DFT results

Compound, Space group, Case, Method, Remark, Result, experiment
Mo2CoB2, -, "(100) film, about 11 Å thick, with Fe for the outermost Co", DFT-PBEsol, -, work function 4.63 eV, -
InSb3STe5, Cm, "sheet, 1 layer", vdW-DF3-opt2, doubtful: it includes the strain energy of another functional's geometry, formation energy -0.13 eV per atom, -
PbSb2O6-type CaSb₂O₆, #162, -, hybrid DFT (HSE06), -, calculated band gap 4.79 eV, "band gap 5.0 eV (powder, optical)"
La-Pd-Pb compound LaPdPb, #189, "(101̄0) facet, 20.1 Å thick", vdW-DF3-opt2, -, work function 3.23 eV, -
InAl₂Sb₃ (indium aluminum antimonide), #9, "(010) facet, 20.0 Å thick", WC, -, ionization energy 4.64 eV, -
alpha-WP₂, -, "(010) facet, 4.7 Å thick", SOGGA, -, work function 4.90 eV, -
Ni-Cu-Al compound Ni₂CuAl, #119, "(100) facet, 7.1 Å thick", DFT-PBEsol, -, work function 4.71 eV, -
ordered Mg₀.₅Cd₀.₂₅Zn₀.₂₅Te, #121, "neutral Cd vacancy (V_Cd), simulation box of 32 atoms", DFT-PBEsol, "doubtful: the moment doesn't fit the electron count, so bands are partly filled on this k-mesh", net spin moment of the cell 1.003 μB; largest spin moment on one atom 0.144 μB, -
La₂O (lanthanum oxide), #123, "N incorporated on the O sublattice (N_O), site fraction 1/8", hybrid DFT (HSE06), -, substitution energy 2.94 eV, -
Nb-Ir-Pt compound Nb₃IrPt₂, #123, "(110) facet, 4.0 Å thick", HISS, -, calculated band gap 0.00 eV, -
1T-PtS₂, -, "Fe incorporated on the Pt sublattice (Fe_Pt), 11.1% Fe doping", r2SCAN+rVV10, "doubtful: the moment doesn't fit the electron count, so bands are partly filled on this k-mesh", net spin moment of the cell 1.482 μB; largest spin moment on one atom 1.398 μB, -
Nb₆C₅N, #162, "neutral C vacancy (V_C) (site 1 of 3), simulation box of 36 atoms", DFT-PBEsol, -, density of states within about 0.4 eV of the Fermi level 0.433 states/eV per atom, -
Ba₆Ni₅O₁₅ (barium nickel oxide), #155, "Pt incorporated on the Ni sublattice (Pt_Ni) (site 2 of 3), site fraction 1/5", DFT (r2SCAN), -, substitution energy 0.74 eV, -
Ta-Mo-W-Co compound Ta₆MoW₄Co, #44, -, PET-OMat-S (machine-learned potential), -, bulk modulus 228 GPa, -
Ti-Cr-Co compound Ti₂CrCo, #123, "neutral Ti-on-Co antisite (Ti_Co), simulation box of 32 atoms", DFT (r2SCAN), -, density of states within about 0.4 eV of the Fermi level 0.946 states/eV per atom, -
MnB₄ (manganese boride), #58, "(010) facet, 8.0 Å thick", DFT-PBEsol, -, surface energy 4.23 J/m², -
YZr₂N₃ (yttrium zirconium nitride), #139, "(001) facet, 7.0 Å thick", r2SCAN+D3(BJ), -, calculated band gap 0.00 eV, -
MoReS₃Te, #6, -, rVV10, without LO-TO splitting, highest zone-center phonon 375 cm⁻¹, -
Y₂GeAs, #63, "(001) facet, 7.9 Å thick", hybrid DFT (HSE06), -, calculated band gap 0.00 eV, -
ordered Cs₂MgSn₀.₅Si₀.₅, #38, -, BEEF-vdW, -, transverse speed of sound in a polycrystal 1.161 km/s; elastic Debye temperature 106.8 K, -
Pb₄SnSe₂Te₃, #107, -, HSEsol, -, calculated smallest direct gap 0.429 eV, -
KCrO₂ (potassium chromium oxide), #194, "(112̄0) facet, 6.1 Å thick", HSEsol, not the ground state, electron affinity 0.82 eV, -
RbK2Ag3Sb2, R-3m, "neutral Rb vacancy, 32-atom cell", DFT (r2SCAN), -, mean outward shift of the defect site's first shell of neighbours -0.025 Å; largest shift of a host atom 0.214 Å, -
Hf₃Zr₃GaSb₂ (hafnium zirconium gallium antimonide), #189, -, DFT (r2SCAN), -, lattice constant a 7.551 Å; lattice constant c 3.923 Å; density 9.621 g/cm³; mean distance to the nearest neighbour 2.849 Å; shortest distance between two atoms 2.680 Å, -
ordered LaRh₂Ge₁.₅Si₀.₅, #115, "Au incorporated on the Rh sublattice (Au_Rh) (site 1 of 3), site fraction 1/16", r2SCAN+D3(BJ)-ATM, -, substitution energy 1.14 eV, -
Ag-Cu-In compound Ag₂CuIn₄, #12, "(001) facet, 10.8 Å thick", r2SCAN+rVV10+SOC, doubtful, density of states within about 0.2 eV of the Fermi level 0.406 states/eV per atom, -
Mg-Hf-Sn compound MgHfSn₂, #166, "(112̄0) facet, 8.3 Å thick", hybrid DFT (HSE06), doubtful: it includes the strain energy of another functional's geometry, surface energy 0.92 J/m², -
Mg-Ga compound Mg₃Ga, #59, "Sn incorporated on the Ga sublattice (Sn_Ga), site fraction 1/8", r2SCAN+D3(BJ)-ATM, -, density of states within about 0.4 eV of the Fermi level 0.379 states/eV per atom, -
Mg2MnSe3, Imm2, "(100) surface, 8.4 Å film", DFT-PBEsol, not the ground state, surface energy 0.49 J/m², -
c-Hf₃N₄, -, "Mg incorporated on the Hf sublattice (Mg_Hf), site fraction 1/24", DFT (LDA), doubtful: it includes the strain energy of another functional's geometry, substitution energy 4.51 eV, -
B2 RuAl, -, -, WC, -, density of states within about 0.4 eV of the Fermi level 0.757 states/eV per atom, -
ordered W₀.₂₅Mo₀.₇₅SSe, #25, "neutral Se-on-Mo antisite (Se_Mo) (site 1 of 3), 24 atoms per supercell, pure elements as reference", SevenNet-0 (machine-learned potential), doubtful: it includes the strain energy of another functional's geometry, formation energy 4.91 eV, -